Simulation summary

We ran DFT-LDA on the Nb_Zr defect (site 2 of 3) in TiZr5N6 (#187) (20% Nb) and found that its DOS within ~0.4 eV of EF is 0.311 states/eV per atom.
When VNb2CN2 (P-6m2) is calculated with DFT-LDA, the DOS within ~0.4 eV of EF is 0.432 states/eV per atom.
When the neutral v_Be defect (site 1 of 3) in Be12Pt (#139) (52-atom cell) is calculated with r²SCAN, the DOS within ~0.4 eV of EF is 0.137 states/eV per atom.
We ran GGA-PBE on the (110) face of Ca3BN3 (#123) (7.6 Å film) and found that its ionization potential is 2.92 eV.
When the (010) face of GeSc2Se2Te2 (#44) (14.2 Å film) is calculated with PET-OMat-S (machine-learned potential), the surface energy σ is 0.18 J m⁻².
We ran r²SCAN on the neutral v_S defect in Pb6SSe3Te2 (#156) (48-atom cell, from the pure elements) (remark: doubtful) and found that its formation energy E_f is 2.46 eV.
When ScAlInN3 (#9) is calculated with vdW-DF-cx (remark: doubtful: it includes the strain energy of another functional's geometry), the formation energy from the elements is -1.26 eV/atom.
We ran GGA-PBE on the (11-20) face of CoAuSi4 (#166) (5.9 Å film) and found that its work function φ is 4.83 eV.
We ran PBE+D3(BJ) on alpha-bismuth selenide and found that its unit cell dimension a is 4.144 Å, its cell parameter along the c axis is 28.42 Å, its mass per unit volume is 7.716 g/cm³, its average nearest-neighbor distance is 2.905 Å and its mean interlayer spacing ⟨d⟩ is 9.475 Å. Experimentally, it has a = 4.136, c = 28.615 Å (rhombohedral tetradymite-type, hexagonal setting) and a density of 7.5 g/cm³ (hexagonal, 298 K).
When ordered In0.2Ga0.8P0.6As0.4 (#8) is calculated with HSE06@PBE, the computed Eg is 1.63 eV.
When Ga3Al2BAsSb5 (#8) is calculated with RPBE (remark: doubtful: the gap is so narrow that the bands may be inverted), the CBM effective mass is 0.09 mₑ.
When the Re_W defect in ordered W0.5Mo0.5GeSi (#99) (1 in 4) is calculated with GGA-PBEsol, the unit cell dimension a is 3.246 Å, the cell parameter along the c axis is 8.015 Å, the doped-site bond distance d_avg, averaged over the 10 nearest neighbours is 2.661 Å and the relative change in mean atomic volume is -0.349 %.